First-principles data

intermetallic CoCu2Al2 [R3m], (0001)-plane biaxial strain: +2% by PET-OMat-S (machine-learned potential) → volume 13.4 Å³/atom
corundum-type Ga2O3, [0001] axis strained uniaxially by -2% by HSE06@PBE → computed smallest direct gap 4.566 eV; vs experimental value: unstrained Ga2O3 (corundum, R-3c): smallest direct gap = 5.32 eV
BaPbZr2O6 (barium lead zirconium oxide) [Pmm2], (001)-plane biaxial strain: +2% by LAK → volume 15.6 Å³/atom
Ag2FeNiO4 (silver iron nickel oxide) [C2/c] by DFT-r2SCAN → largest spin moment on one atom 4.020 μB
fluorite-type CuAl2 [Fm-3m] by DFT-PBEsol → volume 15.7 Å³/atom; vs experimental value: CuAl2 (I4/mcm): volume = 14.96 Å³/atom (diffraction)
WO3 (tungsten oxide) [P-421m] by revPBE → volume 14.6 Å³/atom; vs experimental value: WO3 (P21/c): volume = 13.22 Å³/atom (diffraction)
α-Cr2O3, (0001)-plane biaxial strain: +1% by DFT-PBEsol → computed smallest direct gap 1.504 eV; vs experimental value: Cr2O3 (corundum, R-3c): smallest direct gap = 3.2 eV (film, 300 K, UV-Vis-IR absorption)
In6AlP3Sb4 [R3m], 1 GPa by PET-OMat-S (machine-learned potential) → volume 30.5 Å³/atom
intermetallic Ni3Sn4 [C2/m], (001)-plane biaxial strain: +1.5% by DFT-PBE → volume 18.7 Å³/atom; vs experimental value: unstrained Ni3Sn4 (C2/m): volume = 17.86 Å³/atom (diffraction)
HfTa2Nb2N5 [R-3m] by PET-OMat-S (machine-learned potential) → lowest optical phonon at the zone centre (negative if imaginary) 69.66 cm⁻¹
CrAlO2Cl2 [Pmm2], [010] axis strained uniaxially by +3% by rev-vdW-DF2 → largest spin moment on one atom 2.815 μB, energy relative to the unstrained cell 8.234 meV/atom, uniaxial stress, positive in tension 5.701 GPa
TiMoN (titanium molybdenum nitride) [I41md], (001)-plane biaxial strain: +1.6% by DFT-PBE → density of states within about 0.2 eV of the Fermi level 0.832 states/eV per atom, energy relative to the unstrained cell 7.744 meV/atom, mean in-plane stress, positive in tension 6.387 GPa